{"compound": "tetragonal Cs2ZrBrI5", "space_group": "#107", "method": "PET-OMAD-S (machine-learned potential)", "remark": "without LO-TO splitting", "highest phonon wavenumber at q = 0 (without LO–TO splitting) [cm⁻¹]": 214}
{"compound": "K2NiF4-type Ba2ZrS4", "system": "-0.5% (001) biaxial strain", "method": "PET-OMAD-S (machine-learned potential)", "remark": "without LO-TO splitting", "highest phonon wavenumber at q = 0 (without LO–TO splitting) [cm⁻¹]": 379}
{"compound": "Ga2TeSe", "system": "sheet, +2% uniaxial strain in its plane, at right angles to a shortest lattice vector", "method": "r2SCAN meta-GGA", "remark": "without LO-TO splitting", "highest phonon wavenumber at q = 0 (without LO–TO splitting) [cm⁻¹]": 289}
{"compound": "trigonal RbAgBr2", "space_group": "#164", "method": "PBE+D3(BJ)", "remark": "without LO-TO splitting", "highest phonon wavenumber at q = 0 (without LO–TO splitting) [cm⁻¹]": 117}
{"compound": "rutile hafnium oxide", "space_group": "#136", "system": "under 6 GPa pressure", "method": "DFT (PBE)", "remark": "without LO-TO splitting", "highest phonon wavenumber at q = 0 (without LO–TO splitting) [cm⁻¹]": 810, "lab value": "HfO2 (P21/c) at ambient pressure: highest zone-centre phonon 773 cm⁻¹ (Raman scattering)"}
{"compound": "MgCuO2", "space_group": "R-3m", "method": "DFT (PBEsol)", "remark": "without LO-TO splitting", "highest phonon wavenumber at q = 0 (without LO–TO splitting) [cm⁻¹]": 491}
{"compound": "tetragonal ordered Mg0.5Hg0.5I2", "space_group": "#115", "system": "-1.5% (001) biaxial strain", "method": "CHGNet 0.3.0+D3(BJ) (machine-learned potential)", "remark": "without LO-TO splitting", "highest phonon wavenumber at q = 0 (without LO–TO splitting) [cm⁻¹]": 264}
{"compound": "tetragonal AgO4I", "space_group": "#121", "system": "+1% (001) biaxial strain", "method": "PBE+D3(BJ)", "remark": "without LO-TO splitting", "highest phonon wavenumber at q = 0 (without LO–TO splitting) [cm⁻¹]": 762}
{"compound": "tetragonal GaSbP2", "space_group": "#115", "system": "using the GaAlP2 cell parameters", "method": "DFT (PBEsol)", "remark": "without LO-TO splitting", "highest phonon wavenumber at q = 0 (without LO–TO splitting) [cm⁻¹]": 411}
{"compound": "half-Heusler lithium zinc nitride", "system": "-0.8% (110) biaxial strain", "method": "PBE+D3", "remark": "without LO-TO splitting", "highest phonon wavenumber at q = 0 (without LO–TO splitting) [cm⁻¹]": 524}
{"compound": "zincblende cadmium oxide", "system": "+0.75% (001) biaxial strain", "method": "DFT (PBEsol)", "remark": "without LO-TO splitting", "highest phonon wavenumber at q = 0 (without LO–TO splitting) [cm⁻¹]": 339, "lab value": "unstrained CdO (rocksalt, Fm-3m): highest zone-centre phonon 262 cm⁻¹ (infrared measurements)"}
{"compound": "monoclinic ordered Ge0.25Si0.75", "space_group": "#10", "system": "+1% strain along [100], no Poisson relaxation", "method": "Tersoff (force field)", "remark": "without LO-TO splitting", "highest phonon wavenumber at q = 0 (without LO–TO splitting) [cm⁻¹]": 521, "lab value": "Ge0.25Si0.75 (diamond-type random alloy, Fd-3m): highest zone-centre phonon 502 cm⁻¹ (film, 300 K, Raman scattering)"}